Simulation summary

Compound  Symmetry  System  Functional  Remark  Result  observed
ZnIn2SnN4  Pm, monoclinic  -  PBEsol  -  cell volume per atom 14.5 Å^3/atom  -
CSe2  P42/mnm, tetragonal  -  HSE06+D3  -  calculated energy gap 3.26 eV  -
AgInSn  C2/m, monoclinic  ε_[001] = +1%, uniaxial  LDA  -  density of states within about 0.2 eV of the Fermi energy 0.461 states/eV per atom  -
In  Im-3m, cubic  -  AM05  -  cell volume per atom 25.8 Å^3/atom  In (I4/mmm): volume = 26.14 Å³/atom (diffraction)
Rb4AuI2Cl  Imma, orthorhombic  -  PBEsol  -  formation enthalpy -1.31 eV atom⁻¹  -
MnFe3Al2  Cmmm, orthorhombic  pressure: 4 GPa  PBEsol  -  density of states within about 0.2 eV of the Fermi energy 1.048 states/eV per atom; spin polarisation of the electronic states near the Fermi level 41.08 %; maximum site-projected spin moment 1.598 μB  -
NdHI2  R3m, rhombohedral  in the LaHI2 lattice  mTASK  -  maximum site-projected spin moment 2.933 μB  -
K5PdAgO2  P4/mmm  -  r2SCAN  -  cell volume per atom 29.0 Å^3/atom  -
Hf3ZrS8  R-3m  -  optB88-vdW  -  hole effective mass (harmonic mean over directions) 0.359 m_e  -
Pb2Ti4O9F2  C2/m, monoclinic  -  optB88-vdW  -  hole effective mass (harmonic mean over directions) 2.147 m_e  -
SrCrO2  P4/mmm  -1% biaxial strain in the (100) plane  HSE06  -  calculated energy gap 2.02 eV  -
Cu2CoSnS4  Fmm2  -3% uniaxial strain along [010]  PBEsol  -  largest S–ligand distance in the first coordination shell 2.472 Å; mean transverse normal strain 1.030 %  -
C2CuN2Se2  P21/c  on the lattice of C2HgN2Se2  LDA  -  net spin moment 0.11 Bohr magnetons per atom  -
Mn3ZnC2  P63/mmc, hexagonal  in the ferromagnetic phase  LDA  doubtful: it includes the strain energy of another functional's geometry  formation enthalpy 0.03 eV atom⁻¹  -
Nb3IrNi3Si5  R3m, rhombohedral  -  PBEsol  -  theoretical density 7.278 g cm⁻³; mean distance to the closest neighbouring atom 2.361 Å; cell parameter a 3.891 Å; lattice parameter c 41.11 Å; ⟨d_NN⟩ (Nb site, 10-fold coordination) 2.717 Å  -
Fe5Co4Pt  P4/mmm, tetragonal  ε_[001] = +1.2%, uniaxial  LDA  -  density of states within about 0.2 eV of the Fermi energy 0.846 states/eV per atom; spin polarisation of the electronic states near the Fermi level -58.70 %; maximum site-projected spin moment 2.799 μB  -
NbS2  R3m, rhombohedral  -  RPA@r²SCAN  -  formation enthalpy -1.22 eV atom⁻¹  NbS2 (phase not stated): formation enthalpy = -356 kJ/mol (298.15 K)
AgGaSe2O8  C2/m, monoclinic  [001] axis strained by +3.6%, remaining dimensions unchanged  LDA  doubtful  hole effective mass (harmonic mean over directions) 3.342 m_e  -
RbKNaAgF6  F-43m, cubic  -  SOGGA  -  formation enthalpy -2.07 eV atom⁻¹  -
Ga5Al3Se7S  P3m1  at 1.5 GPa  HSE06+D3  -  cell volume per atom 23.4 Å^3/atom  -
ilmenite MgSnO3  -  -  PBEsol  -  formation enthalpy -2.20 eV atom⁻¹  -
Y2Mo2O7  Fd-3m, cubic  -  SevenNet-l3i5 (machine-learned potential)  -  cell volume per atom 12.9 Å^3/atom  volume = 12.17 Å³/atom (diffraction)
ZrTiSe4  P2/m, monoclinic  (001) in-plane biaxial strain of -3%  r²SCAN+D3(BJ)  -  cell volume per atom 22.5 Å^3/atom  unstrained ZrTiSe4 (P2/m): volume = 23.13 Å³/atom (diffraction)
SnWSSe3  Pm, monoclinic  -  r²SCAN+rVV10  -  cell parameter a 5.895 Å; unit-cell edge length b 3.577 Å; lattice parameter c 6.771 Å; theoretical density 6.651 g cm⁻³; mean distance to the closest neighbouring atom 2.495 Å; conventional-cell β 91.91 °  -